When Ba2CN2Br2 [C2/m] is calculated with HSEsol, the theoretical Eg (direct) is 5.045 eV.

When RhLiRb2H6 [P-3m1] is calculated with r2SCAN+D3(BJ), the theoretical Eg (direct) is 3.748 eV.

When cubic ZnO2(110) (5.2 Å thick film) is calculated with r2SCAN meta-GGA, the theoretical Eg (direct) is 1.761 eV.

We ran HSE06 hybrid DFT on CsBF4(010) [Pnma] (8.7 Å thick film) and found that its theoretical Eg (direct) is 8.905 eV.

We ran HSEsol on MgCa4Te5(11-20) [R-3m] (8.8 Å thick film) and found that its theoretical Eg (direct) is 2.480 eV.

When CdF2 [P42/mnm] is calculated with r2SCAN meta-GGA, the theoretical Eg (direct) is 3.572 eV. In experiments on CdF2 (Fm-3m), the smallest direct gap is 8.7 eV.

When K2HOBr(100) [P21/m] (12.6 Å thick film) is calculated with HISS+SOC, the theoretical Eg (direct) is 5.397 eV.

We ran GLLB-SC on a sheet of Ag2BrI [P63mc] (2 layers) and found that its theoretical Eg (direct) is 2.419 eV.

We ran HSE06 hybrid DFT on AuCaP(11-20) [P63/mmc] (6.3 Å thick film) and found that its theoretical Eg (direct) is 0.724 eV.

We ran r2SCAN meta-GGA on the (010) surface of GaAlB2P4 [Cm] (8.7 Å film) and found that its theoretical Eg (direct) is 1.103 eV.

We ran DFT (PBEsol) on TaTiAlO6(100) [P42nm] (9.2 Å thick film) and found that its theoretical Eg (direct) is 2.432 eV.

We ran N12-SX on SnMg2SiP4(100) [I-4] (14.5 Å thick film) and found that its theoretical Eg (direct) is 1.783 eV.

We ran DFT-LDA on a slab model of the (0001) surface of LaBr3 (slab thickness of about 11 Å) and found that its theoretical Eg (direct) is 3.063 eV.

We ran HSE06+D3 on a 2D sheet of Hf2S3Se [P-3m1] (2-layer slab) and found that its theoretical Eg (direct) is 1.619 eV.

We ran WC on alpha-B [R-3m] and found that its theoretical Eg (direct) is 1.863 eV. In experiments on B (amorphous), the smallest direct gap is 1.38 eV (film, from spectral dependence of imaginary permittivity, optical constants).

We ran HSE12s on a 2D sheet of CdBr2 [R-3m] (3-layer slab) and found that its theoretical Eg (direct) is 4.371 eV and its direction-averaged hole mass mh (harmonic mean) is 1.179 m0.